## pyrite-type GeN2, -3% axial strain in the [111] direction
evGW@r2SCAN results
calculated energy band gap: 4.6 eV

## ZrFe6Ge4Si2 (space group P6/mmm)
HSE06 hybrid DFT results
remark: doubtful: this method may have relaxed the cell to another structure than the given one
density of electronic states g(E) within roughly 0.4 eV on either side of the Fermi level: 0.266 states/eV per atom
maximum atom-resolved spin moment: 2.897 μ_B

## Mg4RhPd2Ag (space group R-3m, #166)
SCAN results
remark: doubtful: it includes the strain energy of another functional's geometry
formation energy per atom: -0.6 eV per atom

## C18H10Cl2O2S2 (space group P-1, #2), pressure: 3 GPa
GW (G0W0 from HSE06) results
calculated energy band gap: 2.9 eV
experimental value: C18H10Cl2O2S2 (P-1) at ambient pressure: optical gap = 2.08 eV (295 K, optical spectroscopy)

## sulphur hexafluoride (space group Im-3m, #229), pressure: 6 GPa
MACE-MPA-0+D3(BJ) (machine-learned potential) results
min. optical phonon freq. at Γ (imag. as negative): -72.91 cm^-1

## SrCd4Ge3 (space group P4/mmm, #123)
r2SCAN meta-GGA results
remark: doubtful
V/N: 24 Å^3/atom

## FePt2Pd6 (space group C2/m), +4.5% shear strain between [001] and [010]
DFT-LDA results
calculated energy band gap: 0.0 eV

## CoCu2In4 (space group R-3m, #166)
SevenNet-0 (machine-learned potential) results
remark: without LO-TO splitting
highest phonon wavenumber at q = 0 (without LO–TO splitting): 235 cm^-1